DFT results

When rock-salt barium sulfide (space group Fm-3m) is calculated with PBEsol, the cell volume per atom is 32 Å^3/atom. Experimentally, BaS (Fm-3m) has a volume of 32.58 Å³/atom (diffraction).